Task: estimate the r2SCAN+D4 result for SbSF (space group Pmc21).
Answer: density 4.44 g/cm³ and energy above competing phases 64 meV/atom

Task: estimate the r2SCAN+U result for MnPdF4 (space group Cmmm, No. 65).
Answer: volume 13.7 Å³/atom

Task: estimate the r2SCAN+rVV10 result for RbTl2SbF6 (space group P1, No. 1).
Answer: net moment 0.00 μB/atom

Task: estimate the r²SCAN result for RhO(OH) (space group Pmn2_1, No. 31).
Answer: density 6.87 g/cm³ and cohesive energy 4.38 eV/atom

Q: What does r2SCAN+D4 give for C2HPN2 (space group Cm)?
A: The density is 1.34 g/cm³.

Q: What does r²SCAN give for CsMn3CdAs3 (space group P222_1, No. 17)?
A: The net moment is 0.00 μB/atom.

Q: What does HSE06 give for Sr2CaSnSe4 (space group Cm)?
A: The calculated least direct gap is 1.08 eV.

Task: estimate the r2SCAN+U+rVV10 result for K2MnF5 (space group C2/c, No. 15).
Answer: net moment 0.00 μB/atom

Q: What does r2SCAN+rVV10 give for La4O4Se3 (space group Amm2, No. 38)?
A: The energy of formation is -3.16 eV/atom.

Task: estimate the r²SCAN result for Ca3CrN3 (space group Cmcm).
Answer: density 3.30 g/cm³, energy above competing phases -56 meV/atom and cohesive energy 4.53 eV/atom

Q: What does PBE give for Pd3Cu (space group Fm-3m, No. 225)?
A: The density is 10.80 g/cm³, the cohesive energy is 3.66 eV/atom and the states at Fermi level is 1.44 per eV per atom.

Q: What does r²SCAN give for EuPt2Sb (space group P63/mmc)?
A: The density is 12.76 g/cm³, the energy above competing phases is 124 meV/atom, the cohesive energy is 4.84 eV/atom and the states at Fermi level is 1.12 per eV per atom.

Task: estimate the HSE06 result for Bi2MoO5Br2 (space group Amm2).
Answer: calculated band gap 2.58 eV

Q: What does HSE06 give for CsLiSO4 (space group P6_3, No. 173)?
A: The calculated least direct gap is 7.30 eV.

Task: estimate the PBE result for GdCu3S3 (space group P-31m, No. 162).
Answer: net moment 0.00 μB/atom

Q: What does r2SCAN+rVV10 give for Tl2YBiSe4 (space group C2/c)?
A: The volume is 29.1 Å³/atom.

Q: What does PBE give for Tm2NiGe3 (space group Fmmm, No. 69)?
A: The energy of formation is -0.70 eV/atom.

Task: estimate the r²SCAN result for Rb2Fe4O9 (space group R-3m, No. 166) (remark: the magnetic order is undecided).
Answer: largest atomic moment 3.11 μB, magnetisation 0.10 T, size of the spin polarisation at Fermi level 100 % and lead of parallel spins over the best other order -47 meV per magnetic atom

Task: estimate the r²SCAN result for LiLaS2 (space group Pnma, No. 62).
Answer: volume 22.0 Å³/atom

Q: What does PBE give for ZrV4N5 (space group R-3m, No. 166) (non-spin-polarized)?
A: The volume is 9.4 Å³/atom.

Task: estimate the r2SCAN+rVV10 result for NiBi2 (space group Pmma, No. 51).
Answer: energy of formation 0.06 eV/atom

Q: What does r²SCAN give for V5OsBeSi (space group Pmm2, No. 25)?
A: The largest atomic moment is 0.12 μB, the magnetisation is 0.06 T, the size of the spin polarisation at Fermi level is 18 % and the lead of parallel spins over the best other order is 1 meV per magnetic atom.

Q: What does r2SCAN+rVV10 give for CrVO(PO4) (space group C2/c, No. 15)?
A: The energy of formation is -2.49 eV/atom.

Task: estimate the r²SCAN result for YCo4Al (space group P6_222, No. 180).
Answer: density 6.70 g/cm³, energy above competing phases 58 meV/atom, cohesive energy 4.64 eV/atom and states at Fermi level 0.83 per eV per atom

Task: estimate the PBE result for Sc2TiVSi2 (space group P-4m2, No. 115).
Answer: volume 17.4 Å³/atom

Task: estimate the r2SCAN+U result for KNiO2 (space group I-42d, No. 122).
Answer: energy of formation -1.20 eV/atom

Q: What does r²SCAN give for Li3LaP2 (space group P-3m1)?
A: The bulk modulus is 59 GPa.

Task: estimate the r²SCAN result for Ca2AlAsO6 (space group R-3, No. 148).
Answer: energy of formation -2.71 eV/atom

Q: What does rev-vdW-DF2 give for TiCl3 (space group Pm-3m, No. 221)?
A: The volume is 27.4 Å³/atom.
In the lab, TiCl3 (R-3) shows a volume of 24.04 Å³/atom (diffraction).

Task: estimate the PBE result for Li2CoGeO4 (space group Pc).
Answer: largest atomic moment 2.34 μB, magnetisation 0.00 T and lead of parallel spins over the best other order -4 meV per magnetic atom

Q: What does r²SCAN give for Ag2CdGeSeS3 (space group Pmn21)?
A: The energy of formation is -0.42 eV/atom.

Q: What does HSE06 give for SrCuTeF (space group P4/nmm, No. 129)?
A: The net moment is 0.00 μB/atom.